formula  space group  measured  method  result
Mn₂O₆Se  C2  -  r²SCAN+U+rVV10  calculated E_gap 1.38 eV
ScNiTe  Pnma  -  DFT (r2SCAN)  incompressibility 101 GPa
NbAg₃O₄  P2/c  -  DFT (r2SCAN)  net spin moment 0.00 μ_B/atom
CsCuO2  Cmcm  -  r²SCAN+rVV10  density 4.44 g/cm^3; formation energy with respect to competing phases -55 meV atom⁻¹; cohesive energy E_c 3.82 eV/atom
IrHf₂Ge  Cmc2₁  -  DFT (r2SCAN)  formation energy per atom -0.90 eV/atom
CuLiS  P4/nmm  -  HSEsol  formation energy per atom -0.89 eV/atom
Lu₆Sr₂O₁₁  P1  -  DFT (r2SCAN)  net spin moment 0.00 μ_B/atom
MnLi₂O₃  Fddd  MnLi2O3 (C2/m): formation enthalpy = -1230 kJ/mol, or -2.13 eV/atom (powder, quoted experimental value)  r²SCAN+U  formation energy per atom -2.20 eV/atom
Au₃K₃Sb₂  R-3m  -  HSE06 under pressure (with r²SCAN's cells and pressures)  HSE06 band gap volume deformation potential 2.06 eV
AlNbMn₂  Fm-3m  -  DFT (r2SCAN)  calculated E_gap 0.00 eV
Sc3B5C  P-62m  -  r²SCAN, from the elastic constants  longitudinal elastic wave velocity of the polycrystalline aggregate 11.36 km/s; polycrystalline transverse sound velocity 7.49 km/s; elastic Debye temperature 1143 K
OsCs₂O₄Cl₂  C2  -  hybrid DFT (HSE06)  calculated E_gap 1.73 eV